crystal, space group, system, functional, result, expt.
MgCd2Y3PtCu2, Amm2, -, PET-OMat-S (machine-learned potential), E_f -0.5 eV/atom, -
CdZn3STe3, Pm, "neutral vacant S site (next to 2 Cd and 2 Zn), 32-atom simulation cell", r2SCAN+D3(BJ), calculated largest gap near E_F 1.101 eV; calculated HOMO-LUMO gap 1.101 eV, -
monoclinic LaNbO4, -, "substitutional vanadium impurity at the Nb site, 1/4 substitution", DD-PBE0, calculated largest gap near E_F 5.405 eV; calculated HOMO-LUMO gap 5.405 eV, "undoped LaNbO4 (monoclinic fergusonite, C2/c): band gap = 4.35 eV (powder, UV-vis diffuse reflectance)"
SmRh, Pm-3m, "neutral vacant Rh site, 32-atom simulation cell", PBEsol+DMFT, largest long-lived d-shell local moment in the paramagnetic state 0.086 Bohr magnetons; maximum instantaneous local moment of a d shell 1.208 Bohr magnetons, -
Cs2TeI4, I4/mmm, "substitutional Bi impurity at the Te site, 1/4 substitution", r²SCAN, cell spin magnetic moment 1 Bohr magnetons; highest spin magnetic moment among all atomic sites 0.508 Bohr magnetons, -
SrY2F8, C2/m, -, HSE06, "a 6.911 Å; length of lattice vector b 10.27 Å; unit-cell edge length c 4.221 Å; ρ_calc 4.722 g cm⁻³; mean nearest-neighbour (NN) spacing 2.284 Å; ∠(a, c) of the conventional cell 101.4 °", -
SrCo2GeN, Cmcm, -, r²SCAN, mean atomic volume 14 Å^3/atom, -
PbCd2SeTe2, Cm, "(010) surface, 11.3 Å film", r²SCAN, calculated minimum direct band gap 1.756 eV, -